Benchmark for La2RhIn8 (P4/mmm)

### Lattice constant c
| source | value | notes |
|---|---|---|
| DFT (PBEsol) | 12.29 Å | calculated |
| r2SCAN meta-GGA | 12.44 Å | calculated |
| measured | 12.344 Å | 293 K, diffraction |
| measured | 12.3 Å | powder X-ray diffraction of In-flux-grown crystals |

### Volume
| source | value | notes |
|---|---|---|
| PET-OMat-S (machine-learned potential) | 25.74 Å³/atom | calculated |
| r2SCAN meta-GGA | 25.26 Å³/atom | calculated |
| DFT (PBEsol) | 24.36 Å³/atom | calculated |
| SevenNet-l3i5 (machine-learned potential) | 25.68 Å³/atom | calculated |
| measured | 24.77 Å³/atom | 293 K, diffraction |

### Lattice constant a
| source | value | notes |
|---|---|---|
| DFT (PBEsol) | 4.674 Å | calculated |
| r2SCAN meta-GGA | 4.726 Å | calculated |
| measured | 4.691 Å | powder X-ray diffraction of In-flux-grown crystals |